Computed values

formula  symmetry  system  method  remark  result  measured
AuAg2MnS4  I-42m, no. 121  +1% biaxial strain in the (001) plane  DFT-r2SCAN  -  lowest optical phonon frequency at Γ (imaginary shown as negative) -41.75 cm^-1  -
WPt5  P-62m  -  SevenNet-0 (machine-learned potential)  -  single-crystal elastic constant C44 44.78 GPa; ν_H 0.401; longitudinal wave velocity of the polycrystalline aggregate 4.095 km/s; transverse wave speed c_T in a polycrystalline solid 1.666 km/s; elastic-constant Debye temperature T_D 224.2 K  -
AlAsO4  Cmmm, no. 65  -  DFT (LDA)  -  ΔH_f -2.2 eV per atom  AlAsO4 (P3121): formation enthalpy -1431.1 kJ/mol, or -2.4721 eV/atom (298.15 K)
CuAsS  P-3m1, no. 164  on the lattice of CuAsSe  DFT-PBEsol  -  lowest optical phonon frequency at Γ (imaginary shown as negative) 56.28 cm^-1  -
Ag2K  Imma, no. 74  -  DFT-HSE06  -  bulk elastic modulus 24 GPa  -
CaSr2Se3  P-3m1, no. 164  -  SOGGA  -  ΔH_f -2.0 eV per atom  -
NiCu2Ba  R3m, no. 160  -  PET-OMat-S (machine-learned potential)  -  G_H 21.70 GPa; E_VRH 57.46 GPa; single-crystal elastic constant C11 121.1 GPa; single-crystal elastic constant C12 50.96 GPa; single-crystal elastic constant C13 21.65 GPa; single-crystal elastic constant C33 79.87 GPa  -
rutile TiO2  P42/mnm  +5.4% shear strain between [110] and [001]  DFT-r2SCAN  -  calculated bandgap energy 2.2 eV  unstrained TiO2 (rutile, P42/mnm): band gap 3.05 eV (298 K)
TiNa3KS4  P-43m, no. 215  -  DFT-PBEsol  doubtful  electron effective mass m* 2.25 m_e  -
Co2TaTiSi2  Amm2, no. 38  -  TM  -  ΔH_f -0.4 eV per atom  -
YSeI  Pmmn, no. 59  -3% biaxial strain in the (001) plane, other dimensions held  DFT (LDA)  without LO-TO splitting  highest-frequency Γ mode without LO–TO splitting 249 cm^-1  -
MoP2  Cmc2_1, no. 36  -1.5% uniaxial strain along [100]  HSE12s  without LO-TO splitting  highest-frequency Γ mode without LO–TO splitting 567 cm^-1  -
AlGa2Mg4Ba  P4/mmm, no. 123  -  DFT-HSE06  -  calculated bandgap energy 0.0 eV  -
Al2MgO4 spinel  Fd-3m, no. 227  +0.8% uniaxial strain along [110]  rigid-ion Morse (force field)  -  atomic volume 9 Å3/atom  unstrained Al2MgO4 (Fd-3m): volume 9.42 Å³/atom (diffraction)
TiCu2Sn  P4/mmm  -  OFR2  -  atomic volume 15 Å3/atom  -
PdRh3  I4/mmm, no. 139  -  BEEF-vdW  -  calculated bandgap energy 0.0 eV  -
Ru2CaSrGe2  P4mm, no. 99  -  DFT-PBEsol  doubtful  ρ_ph(300 K) in the ab plane 49.84 μΩ-cm; phonon-limited resistivity along the c axis at 300 K 257.3 μΩ-cm; λ_e-ph 0.193; electron MFP at 300 K 7.343 nm  -
V4In3  P6/mmm  on the lattice of Ti4In3  AM05+SOC  doubtful  net magnetic moment μ 0.3 Bohr magnetons per atom  -
LaCsS2  R3m, no. 160  -  DFT-r2SCAN  -  atomic volume 33 Å3/atom  -
Ag2K2SeTe  P-6m2, no. 187  -  AM05  -  lowest optical phonon frequency at Γ (imaginary shown as negative) 39.31 cm^-1  -
Sn2Ta2S7Se  P3m1, no. 156  -  r2SCAN+rVV10  -  ΔH_f -0.9 eV per atom  -
ZnSnP2  P-4m2  -2% biaxial strain in the (001) plane  DFT-PBEsol  -  elastic strain energy 6.601 meV per atom; half-trace of the in-plane stress tensor (compression negative) -2.365 GPa  -
Cs2HgSnS4  C2  -  PET-OMat-S (machine-learned potential)  -  lowest optical phonon frequency at Γ (imaginary shown as negative) 33.67 cm^-1  -
NaRbTe  F-43m  -  WC  without LO-TO splitting  highest-frequency Γ mode without LO–TO splitting 110 cm^-1  -
MgHgTe2  P-4m2  on the lattice of CdHgTe2  TASK  -  calculated bandgap energy 1.6 eV  -
VBiO4  I4_1/a, no. 88  on the lattice of InVO4  DFT-HSE06  -  calculated bandgap energy 2.7 eV  -
AlAg2  P2_1/m, no. 11  -  DFT-PBEsol  -  atomic volume 16 Å3/atom  -
Hg2Li2RbCsSe4  Cmm2, no. 35  -  DFT-PBEsol  -  lowest optical phonon frequency at Γ (imaginary shown as negative) 26.38 cm^-1; mean high-frequency relative permittivity 5.214; direction-averaged n(0) 2.283  -
spinel TiS2  -  +4.5% shear strain between [110] and [001]  DFT-PBEsol  -  mean distance to the closest neighbouring atom 2.401 Å; minimum first-shell coordination distance d_min of Ti 2.392 Å; longest Ti–X distance (X = first-shell neighbor) 2.419 Å  -
GaInNa2Te4  I-42m, no. 121  -  DFT-PBEsol  -  ΔH_f -0.5 eV per atom  -
VGaO4  F-43m, no. 216  on the lattice of AlVO4  r2SCANh  -  calculated minimum direct energy gap 5.439 eV  -
TiZrSr2O6  C2/m, no. 12  -0.8% biaxial strain in the (001) plane  MACE-MPA-0+D3(BJ) (machine-learned potential)  -  atomic volume 13 Å3/atom  -